According to DFT-r2SCAN, Ca2 O3 Zr1 (space group Pm) has a V/N of 14.2 Å³ per atom.
At the DFT-r2SCAN level, Ge1 Rh2 Sn6 (space group P-3m1) (treated as non-magnetic) shows a V/N of 24.5 Å³ per atom.
According to r²SCAN+rVV10, Ge3 Ir2 Te3 (space group R-3) has a V/N of 22.6 Å³ per atom.
According to r²SCANh, β-Mg3Sb2 has a V/N of 29.4 Å³ per atom. As measured, Mg3Sb2 (P-3m1) has a volume of 26.18 Å³/atom (diffraction).
According to DFT-r2SCAN, CaTiSe2 (space group C2/m) has a V/N of 22.4 Å³ per atom.
At the DFT-r2SCAN level, LaCmAu2 (space group C2/m) shows a V/N of 26.4 Å³ per atom.
At the r²SCAN+rVV10 level, Mg5 P2 Si1 (space group Pmmn) shows a V/N of 21.5 Å³ per atom.
At the DFT-r2SCAN level, TiFe3As4 (space group Pm) shows a V/N of 15.4 Å³ per atom.
According to r²SCAN+U, Mg2 O5 W1 (space group P-1) (treated as non-magnetic) has a V/N of 10.7 Å³ per atom.
At the DFT-r2SCAN level, Fe2 Ga1 Nd6 (space group Immm) shows a V/N of 28.0 Å³ per atom.
At the r²SCAN+U level, Ge3 Mo1 O6 (space group P-1) shows a V/N of 12.8 Å³ per atom.
According to r²SCAN+rVV10, As3 Co1 Cu2 Ge1 (space group C2/m) has a V/N of 15.7 Å³ per atom.
At the r²SCAN+U level, Au2 Mn2 O5 (space group C2) shows a V/N of 12.4 Å³ per atom.
At the DFT-r2SCAN level, O6 Si1 Zr2 (space group P21/c) shows a V/N of 11.3 Å³ per atom.
According to DFT-r2SCAN, La2 O4 Si1 (space group R-3m) has a V/N of 15.6 Å³ per atom.
At the DFT-r2SCAN level, C1 Nb3 (space group C2/m) shows a V/N of 15.1 Å³ per atom.
According to DFT-r2SCAN, Be16 Co3 Fe4 V1 (space group P-43m) has a V/N of 8.7 Å³ per atom.
At the DFT-r2SCAN level, HfMn2C2 (space group P-1) shows a V/N of 11.3 Å³ per atom.
According to r²SCAN+U, H1 O2 Ti1 (space group Pnma) has a V/N of 9.3 Å³ per atom.
According to r²SCAN+U, Ni1 O5 Sr1 Y2 (space group Immm) has a V/N of 13.3 Å³ per atom.
According to DFT-r2SCAN, Ga1 Mn4 Sb1 (space group P-6m2) has a V/N of 16.0 Å³ per atom.
At the r²SCAN+rVV10 level, Ni1 Te2 Ti1 (space group P3m1) shows a V/N of 23.6 Å³ per atom.
At the DFT-r2SCAN level, Al1 Nb1 O3 (space group C2/m) shows a V/N of 10.3 Å³ per atom.
According to DFT-r2SCAN, Ag5 Ge1 O7 V1 (space group P21) has a V/N of 14.6 Å³ per atom.
According to DFT-r2SCAN, H6 Mn1 Na1 Rb2 (space group Fm-3m) has a V/N of 14.8 Å³ per atom.
According to DFT-r2SCAN, K7 Li1 Si8 (space group Pa-3) has a V/N of 30.4 Å³ per atom.
According to r²SCAN+rVV10, P3 Sc2 Y2 Zr1 (space group I-4m2) has a V/N of 21.0 Å³ per atom.
At the DFT-r2SCAN level, C1 Ir1 Re4 (space group Pmm2) shows a V/N of 13.0 Å³ per atom.
According to r²SCAN+rVV10, F1 Mo1 O5 V1 (space group Pm) has a V/N of 12.0 Å³ per atom.
According to DFT-r2SCAN, Al2 O5 Ta1 (space group P-1) has a V/N of 11.3 Å³ per atom.
At the r²SCAN+rVV10 level, O7 W1 Zr2 (space group P1) shows a V/N of 12.1 Å³ per atom.
At the r²SCAN+rVV10 level, La2 O4 Sn1 (space group C2/c) shows a V/N of 18.3 Å³ per atom.